At the r2SCAN+D4 level, Li<sub>2</sub>Pd<sub>3</sub>B (P4<sub>3</sub>32) shows an a-axis lattice constant of 6.749 Å. Experiment gives it a = 6.7 Å (polycrystal, electron diffraction).
At the BLYP level, columbite CaNb<sub>2</sub>O<sub>6</sub> shows an a-axis lattice constant of 15.189 Å, a b lattice parameter of 6.037 Å and a lattice parameter c of 5.282 Å. Experimentally, it has a = 14.981, b = 5.749, c = 5.224 Å (powder, X-ray diffraction, on the paper's own axes).
According to HSEsol, Li<sub>2</sub>EuGeS<sub>4</sub> (I-42m) has an a-axis lattice constant of 6.491 Å and a lattice parameter c of 7.614 Å. Experimentally, Li2EuGeS4 (I-42m) has a = 6.545, c = 7.696 Å.
According to MS2, K<sub>2</sub>Te (Fm-3m) has an a-axis lattice constant of 8.159 Å. Experimentally, it has a = 8.168 Å (antifluorite).
According to rev-vdW-DF2, SbSeI (Pnma) has an a-axis lattice constant of 8.742 Å, a b lattice parameter of 4.146 Å and a lattice parameter c of 10.542 Å. In experiments on it, a = 8.708, b = 4.131, c = 10.422 Å (on the paper's own axes).
According to SCAN, beta-Na<sub>2</sub>S<sub>2</sub> has an a-axis lattice constant of 4.427 Å and a lattice parameter c of 10.163 Å. Experimentally, it has a = 4.494, c = 10.228 Å (β, Li2O2 type, X-ray diffraction).
According to HSE06, A15 Mo<sub>3</sub>Al (Pm-3n) has an a-axis lattice constant of 4.918 Å. In the lab, Mo3Al (Pm-3n) shows a = 4.95 Å (A15).
At the HSE06 level, monoclinic Li2ZrO3 (C2/c) shows an a-axis lattice constant of 5.402 Å, a b lattice parameter of 8.991 Å, a lattice parameter c of 5.409 Å and a beta of 112.74 degrees. Measurements on it find a = 5.427, b = 9.031, c = 5.423 Å (powder X-ray diffraction, on the paper's own axes).
At the vdW-DF2 level, chalcopyrite CuGaTe<sub>2</sub> shows an a-axis lattice constant of 6.309 Å and a lattice parameter c of 12.610 Å. Measurements on it find a = 5.99 Å (298 K).
According to r2SCAN+rVV10, IrSe<sub>2</sub> (Pnma) has an a-axis lattice constant of 21.049 Å, a b lattice parameter of 3.749 Å and a lattice parameter c of 5.954 Å. Measurements on IrSe2 (Pnma) find a = 20.94, b = 3.74, c = 5.93 Å (diffraction, on the paper's own axes).
At the PBE+D3 level, Zn<sub>3</sub>P<sub>2</sub>S<sub>8</sub> (P-4n2) shows an a-axis lattice constant of 7.704 Å and a lattice parameter c of 9.100 Å. Measurements on Zn3P2S8 (P-4n2) find a = 7.823, c = 9.053 Å (diffraction).
At the PBE level, Ru<sub>2</sub>TiSi (Fm-3m) shows an a-axis lattice constant of 5.997 Å. Experiment gives it a = 5.96 Å (L2_1, powder, XRD Rietveld refinement).